Computed values

| crystal | space group | case | theory | remark | result | expt. |
|---|---|---|---|---|---|---|
| BaTlSiH | P3m1 | - | PBEsol | - | formation energy -0.2 eV per atom | - |
| ordered Sn₀.₃Ge₀.₄Si₀.₃ | Cm | (100) biaxial strain, ε = -1.6% | PBE | - | longest distance from Sn to its first shell of neighbours 2.667 Å; strain normal to the (100) plane 0.834 % | - |
| ordered AgTa₀.₅Nb₀.₅O₃ | R3̄ | - | PBEsol | - | density 8.144 g/cm³; mean distance to the nearest neighbour 2.063 Å; lattice constant a 5.469 Å; lattice constant c 13.82 Å; mean distance from the Ag site to its 3 nearest neighbours 2.353 Å | - |
| ordered GaSe₀.₂₅S₀.₇₅ | P3m1 | (0001) biaxial strain, ε = -0.8% | PBE+D3(BJ) | - | hole mass (harmonic mean over directions) 0.366 m_e; energy relative to the unstrained cell 1.377 meV/atom; mean in-plane stress, positive in tension -1.061 GPa | - |
| CoTi | Pm3̄m | - | LDA | - | density of states within about 0.2 eV of the Fermi level 1.349 states/eV per atom; mean Fermi velocity 3.194 10⁵ m/s; largest spin moment on one atom 0.000 μB | - |
| alpha-Cs3Sb2Cl9 | P321 | - | LAK | - | hole mass (harmonic mean over directions) 0.828 m_e | - |
| Al₂SnO₅ | Cmcm | (001) biaxial strain, ε = -0.8% | PBEsol | - | longest distance from Sn to its first shell of neighbours 2.212 Å; strain normal to the (001) plane 0.794 % | - |
| PbGe9 | Imm2 | - | GFN1-xTB (tight binding) | - | lowest optical phonon at the zone centre (negative if imaginary) 30.11 cm⁻¹ | - |
| Pb7S4Se3 | R-3m | +2.25% uniaxial strain along [0001] | PBE | - | mean transverse strain -0.728 % | - |
| In₂NSb | P4/mmm | - | PET-MAD-S 1.6 (machine-learned potential) | - | formation energy 0.8 eV per atom | - |
| CdCl₂ | R3̄m | - | LDA | - | calculated band gap 3.6 eV | band gap = 6.4 eV (single crystal, near-normal-incidence reflectance) |
| Mo2S2SeTe | P3m1 | -2% uniaxial strain along [0001] | PBE+D3(BJ) | - | lowest optical phonon at the zone centre (negative if imaginary) 38.91 cm⁻¹ | - |
| Ba₂TiSnO₆ | P4/mmm | (001) biaxial strain, ε = -1% | LDA | - | mean electron effective mass 0.28 electron masses | - |
| hexagonal WSi2 | P6222 | -1% biaxial strain in the (11-20) plane | PBEsol | - | calculated band gap 0.0 eV | WSi2 (hexagonal, P6222): band gap = 0.4 eV (film, thermal gap from intrinsic region above 800 K, metastable phase, sheet resistivity vs temperature) |
| PbGe₂C₃ | P3m1 | in the PbSi₂C₃ lattice | PBEsol | - | lowest optical phonon at the zone centre (negative if imaginary) 73.22 cm⁻¹ | - |
| PbSi3Ge4 | Cm | - | PET-MAD-S 1.6 (machine-learned potential) | without LO-TO splitting | highest zone-center phonon frequency 393 cm⁻¹ | - |